Formula & Space group & Functional & Calculated energy band gap [eV] & lab value \\
\hline
Al$_8$Cu$_9$Rh & P2/c & DFT (r2SCAN) & 0.00 & - \\
InLiSe$_3$SiTe & P1 & hybrid DFT (HSE06) & 2.87 & - \\
BaAl$_2$Si$_2$O$_8$ (barium aluminosilicate) & P-3 & hybrid DFT (HSE06) & 6.72 & - \\
Cd3BeSe4 & P-43m & DD-r²SCANH with spin-orbit coupling & 2.40 & - \\
příbramite (copper antimony diselenide) & Pnma & hybrid DFT (HSE06) & 0.66 & optical gap = 1.04 eV (taken as an indirect gap, at an unstated temperature, by diffuse reflectance, on a powder) \\
AlCu$_3$O$_6$SnZn & C2 & DFT (r2SCAN) & 1.28 & - \\
Al$_2$O$_7$Si$_2$ & Fd-3m & DFT (r2SCAN) & 4.53 & - \\
CuMgMoO$_8$W & P-1 & hybrid DFT (HSE06) & 3.24 & - \\
GdGe39SbTe8Se31 & P1 & hybrid DFT (HSE06) & 1.20 & - \\
ScAlO$_3$ (scandium aluminate) & R3c & hybrid DFT (HSE06) & 6.70 & - \\
Mn$_6$NaO$_{18}$Sr$_5$ & P6$_3$ & DFT (r2SCAN) & 0.00 & - \\
Al$_3$La$_5$O$_{18}$Ti$_3$ & P-1 & hybrid DFT (HSE06) & 4.17 & - \\
Cl$_6$CrNi$_2$ & C2/m & r²SCAN+U+rVV10 & 1.19 & - \\
Ca2Hf3O8 & P-1 & hybrid DFT (HSE06) & 5.64 & - \\
Br$_4$Cs$_2$Sr & Cmce & DFT (r2SCAN) & 4.98 & - \\
MgO$_5$Zn$_4$ & I-4 & hybrid DFT (HSE06) & 2.95 & Zn0.8Mg0.2O (alloy, wurtzite, P63mc): optical gap = 3.75 eV (film, 300 K, nominal composition, Mg fraction 0.1725 by EDX, Tauc plot of absorption) \\